{"compound": "BaSr2P2O8", "space_group": "R-3m", "method": "DFT-HSE06", "calculated Eg^dir [eV]": 7.50, "calculated E_gap with SO coupling [eV]": 7.32, "density [g cm⁻³]": 4.78, "E_hull (compound itself excluded from the hull) [meV per atom]": 13}
{"compound": "cubic RuO4", "method": "DFT-HSE06", "calculated Eg^dir [eV]": 3.56, "calculated E_gap with SO coupling [eV]": 3.56}
{"compound": "PtSe", "space_group": "P4_2/m", "method": "r²SCAN+rVV10", "calculated Eg^dir [eV]": 0.43}
{"compound": "ZrMgO3", "space_group": "R3c", "method": "DFT-HSE06", "calculated Eg^dir [eV]": 6.45, "calculated E_gap with SO coupling [eV]": 6.43}
{"compound": "Cd5OS4", "space_group": "Cmc2_1", "method": "HSE06+D3", "calculated Eg^dir [eV]": 1.55, "calculated E_gap with SO coupling [eV]": 1.55, "density [g cm⁻³]": 5.23, "E_hull (compound itself excluded from the hull) [meV per atom]": 47}
{"compound": "NaBi5Nb4O18", "space_group": "Cm", "measured": "Na0.5Bi2.5Nb2O9 (alloy, Aurivillius, Cmc21): optical gap 3.46 eV (ceramic, 298 K, Tauc-Lorentz gap, spectroscopic ellipsometry)", "method": "DFT-HSE06", "calculated Eg^dir [eV]": 4.28, "density [g cm⁻³]": 7.48, "E_hull (compound itself excluded from the hull) [meV per atom]": 1}
{"compound": "Cd2TeSe", "space_group": "P-4m2", "method": "DFT-HSE06", "calculated Eg^dir [eV]": 1.31, "calculated E_gap with SO coupling [eV]": 1.07, "density [g cm⁻³]": 5.59, "E_hull (compound itself excluded from the hull) [meV per atom]": 16}
{"compound": "Ruddlesden–Popper Al2Nd2SrO7", "method": "DFT-HSE06", "remark": "4f levels left out", "calculated Eg^dir [eV]": 5.13, "calculated E_gap with SO coupling [eV]": 4.73}
{"compound": "ZrSrGe2O7", "space_group": "C2", "method": "DFT-HSE06", "calculated Eg^dir [eV]": 5.81}
{"compound": "Mg5BaAs4", "space_group": "P-3m1", "method": "DFT-HSE06", "calculated Eg^dir [eV]": 1.76, "calculated E_gap with SO coupling [eV]": 1.32}
{"compound": "CuLaSe2", "space_group": "P2_1/c", "method": "DFT-HSE06", "calculated Eg^dir [eV]": 1.69}
{"compound": "CdSr4O5", "space_group": "I4/m", "method": "DFT-HSE06", "calculated Eg^dir [eV]": 3.87}
{"compound": "β-MoAg2O4", "measured": "optical gap 3.38 eV (the highest of five samples, the lowest being 3.30 eV, at an unstated temperature, by diffuse reflectance, on a powder)", "method": "DFT-HSE06", "calculated Eg^dir [eV]": 3.60, "calculated E_gap with SO coupling [eV]": 3.51}
{"compound": "Hg5Br2", "space_group": "C2/c", "method": "DFT-HSE06", "calculated Eg^dir [eV]": 0.98, "calculated E_gap with SO coupling [eV]": 1.07}
{"compound": "Rh2Se9Cl6", "space_group": "I41/a", "method": "DFT-HSE06", "calculated Eg^dir [eV]": 2.53}
{"compound": "AlTe", "space_group": "P6_3/mmc", "method": "DFT-HSE06", "calculated Eg^dir [eV]": 2.38, "calculated E_gap with SO coupling [eV]": 1.33}
{"compound": "CdMgSe2", "space_group": "P-4m2", "method": "DFT-HSE06", "calculated Eg^dir [eV]": 2.45, "calculated E_gap with SO coupling [eV]": 2.32}
{"compound": "Al2Ca2Te2S3", "space_group": "P-3m1", "method": "DFT-HSE06", "calculated Eg^dir [eV]": 3.46, "calculated E_gap with SO coupling [eV]": 2.91}
{"compound": "HfLi2TeO6", "space_group": "R3", "method": "DFT-HSE06", "calculated Eg^dir [eV]": 5.60, "density [g cm⁻³]": 6.53, "E_hull (compound itself excluded from the hull) [meV per atom]": -4}
{"compound": "K2Cs2OCl2", "space_group": "I4/mmm", "method": "DFT-HSE06", "calculated Eg^dir [eV]": 2.53}
{"compound": "PbRbAsO4", "space_group": "Pnma", "method": "DFT-HSE06", "calculated Eg^dir [eV]": 4.92, "calculated E_gap with SO coupling [eV]": 4.68}
{"compound": "GeAs2Te4", "space_group": "R-3m", "method": "DFT-HSE06", "calculated Eg^dir [eV]": 0.68}
{"compound": "TlBi3O4Cl2", "space_group": "P4/mmm", "method": "HSEsol", "calculated Eg^dir [eV]": 2.46, "density [g cm⁻³]": 8.46, "E_hull (compound itself excluded from the hull) [meV per atom]": 2}
{"compound": "PbTl2Rb2O6", "space_group": "C2/m", "method": "DFT-HSE06", "calculated Eg^dir [eV]": 2.17}